When Bi2Se2Te (R3m, No. 160) is calculated with HSE06+D3, the computed bandgap is 0.8 eV. Experimentally, Bi2Se2Te (alloy, R-3m) has a band gap of 0.25 eV (ARPES at 10-80 K).